Simulation summary

Formula; Space group; Case; Functional; Result; lab value
AlInO3; R3c; -; DFT-PBEsol; theoretical smallest direct gap 2.395 eV; -
AgAl3P2Te2; P-4m2; -; DFT-r2SCAN; theoretical smallest direct gap 1.111 eV; -
lithium niobite (LiNbO2); P63/mmc; (10-10) plane strained biaxially by +2%, remaining dimensions unchanged; SOGGA; theoretical smallest direct gap 1.503 eV; -
Ca4Po3Te; Pm-3m; biaxial ε∥ = +3.6%, (001) plane; DFT-HSE06; theoretical smallest direct gap 2.288 eV; -
Na2BaSrBi2; P-4m2; -; DFT-PBEsol; theoretical smallest direct gap 0.830 eV; -
InLaLi2O4; I-42m; -; HSEsol; "theoretical smallest direct gap 4.774 eV; hole mass (harmonic mean over directions) 2.739 m_e; shear modulus (Hill average) 37.69 GPa; Young's modulus (Hill average) 100.7 GPa; elastic constant C11 246.1 GPa; elastic constant C12 74.01 GPa"; -
S3SiZn; R-3; -; r²SCAN+D3(BJ)-ATM; theoretical smallest direct gap 2.356 eV; -
GaInS2Se; Cmc21; -2.25% [010] uniaxial strain, lateral dimensions fixed; evGW@r²SCAN; theoretical smallest direct gap 2.854 eV; -
BeO2Rb2; I4/mmm; -; PBE0; theoretical smallest direct gap 4.819 eV; -
ordered Mg0.25Cd0.75S; P-43m; -; DD-PBE0; theoretical smallest direct gap 2.974 eV; -
CLu2N2O2; P63/mmc; -; DFT-HSE06; theoretical smallest direct gap 5.183 eV; -
CsH6InRu; P312; -; DFT (LDA); theoretical smallest direct gap 2.172 eV; -
ordered LiBa0.5Ca0.5Sb; P-3m1; -; DFT-HSE06; theoretical smallest direct gap 1.303 eV; -
ordered CdS0.5Se0.25Te0.25; R3m; [1-100] axis strained uniaxially by +1.5%; r²SCAN0+SOC; "theoretical smallest direct gap 1.361 eV; energy relative to the unstrained cell 0.976 meV/atom; uniaxial stress, positive in tension 0.751 GPa"; -
ordered Cd0.5Zn0.5S; R3m; [0001] axis strained uniaxially by -0.8%; r²SCAN0; theoretical smallest direct gap 3.429 eV; -
TlSe-type InGaTe2; I4/mcm; +2% biaxial strain in the (110) plane, other dimensions held; DFT-HSE06; "theoretical smallest direct gap 0.370 eV; energy relative to the unstrained cell 4.285 meV/atom; mean in-plane stress, positive in tension 1.133 GPa"; -
w-boron nitride; -; [1-100] axis strained uniaxially by -2.4%; DFT-HSE06; theoretical smallest direct gap 9.867 eV; BN (hexagonal (h-BN), P63/mmc): smallest direct gap = 6.4 eV (film, 300 K, photocurrent spectroscopy)
BeZn4SeTe4; Imm2; -; DFT-HSE06; theoretical smallest direct gap 2.360 eV; -
GaO6PSr2; I4/m; in the Sr2GaSbO6 lattice; r²SCAN+rVV10; theoretical smallest direct gap 0.791 eV; -
ordered Ga0.75Al0.25As; P3m1; -; r²SCAN0; theoretical smallest direct gap 2.397 eV; Ga0.75Al0.25As (alloy, F-43m): band gap = 1.81 eV (film, 300 K, direct, reflectivity)
Pb4STe3; C2/m; +0.75% uniaxial strain along [010]; DFT-HSE06; theoretical smallest direct gap 1.137 eV; -
CaMg2NSb; P4/mmm; -; MN15; "theoretical smallest direct gap 2.284 eV; median energy of the optical transitions 5.689 eV"; -
NaLi3ZrSe4; P-43m; -; DFT-PBEsol; theoretical smallest direct gap 3.069 eV; -
magnesia (MgO); Fm-3m; +4.5% shear deformation between [001] and [110]; DFT-HSE06; theoretical smallest direct gap 6.354 eV; unstrained MgO (Fm-3m): band gap = 7.7 eV (approximate)